Calculated properties

Crystal	Space group	System	Method	Remark	Calculated band gap [eV]	experiment
ScAl2N3	No. 156	+3% strain along the [0001] axis, no transverse cell relaxation	PBE+D2	-	2.89	-
w-BN	No. 186	shear strain of +0.75% between the [11-20] and [0001] directions	HSE06 hybrid DFT	-	6.53	unstrained BN (phase not stated): band gap = 6.4 eV (300 K, indirect)
ordered Cd0.5Zn0.5S	No. 115	P = 1 GPa	PBEsol+D3(BJ)+SOC	-	1.38	-
FeSi-type RuSi	P213	-	GW (G0W0@PBE)	doubtful: the step to a band edge, which was taken from another method's bands, may not hold here	0.32	band gap = 0.31 eV (activated resistivity)
ZrSiC2	No. 160	+2.25% strain along the [0001] axis, no transverse cell relaxation	GW (G0W0@PBEsol)	-	1.33	-
Mg4PbGe	P4/mmm	-	HSE06 hybrid DFT	-	0.00	-
RhCu	P3m1	-	GGA-PBE	-	0.00	-
antifluorite Li2Te	-	P = 4.5 GPa	HSE06@PBE	-	2.93	-
InGa2Sb3	No. 119	-	SCAN	-	0.00	-
LaIn2	No. 194	in the SrIn2 lattice	r2SCAN meta-GGA	doubtful	0.00	-
Heusler ZrNi2Ga	No. 225	-	GGA-PBEsol	-	0.00	band gap = 0 eV (L2_1 Heusler, a metal, no gap)
Ge-I	-	P = 0.5 GPa	GGA-PBEsol	-	0.00	-
NaZnAs	P4/nmm	-	PBE0@PBE	-	1.79	-
AlPO4	I-4	at 4 GPa	HSE06@PBE	-	8.10	AlPO4 (phase not stated) at ambient pressure: optical gap = 8.1 eV
zircon-type LuVO4	-	-	HSE06 hybrid DFT	-	4.45	band gap = 3.87 eV (luminescence excitation spectra)
MoAl2	No. 191	-	rSCAN	-	0.00	MoAl2 (phase not stated): band gap = 0 eV (metallic, no gap)